Calculated properties

compound; space group; method; remark; volume per atom [Å^3/atom]; experimental value
Y3Zn; Cmmm; r²SCAN; -; 28.3; -
SrNiSiN; P4/nmm; SevenNet-0 (machine-learned potential); doubtful: it relaxed to a cell whose proportions differ from the given one's by over 8%; 15.8; -
ordered TlCl0.6Br0.4; C2/m; GGA-PBEsol; -; 33.0; -
LiCd3Ti4Al4Ga4; Fmm2; HISS; -; 16.2; -
Zr4N3O; Cmmm; SevenNet-0 (machine-learned potential); -; 12.3; -
ordered FrZn0.5Cd0.5Sb0.25As0.75; Imm2; LC-ωPBE; -; 34.2; -
Li2AgAsS4; I-42m; MACE-MPA-0+D3(BJ) (machine-learned potential); -; 20.2; -
Cu5Hg2Al; Fmmm; HSE; -; 14.5; -
ferberite (ferrous tungstate); -; r²SCAN; -; 11.0; volume 11.13 Å³/atom (diffraction)
La2Rh2Ga; Cmce; GGA-PBEsol; -; 21.2; -
orthogersdorffite (nickel arsenide sulfide); -; GGA-PBEsol; -; 14.7; NiAsS (P213): volume 15.28 Å³/atom (diffraction)
NaTePO5; P-1; HSE; -; 13.7; -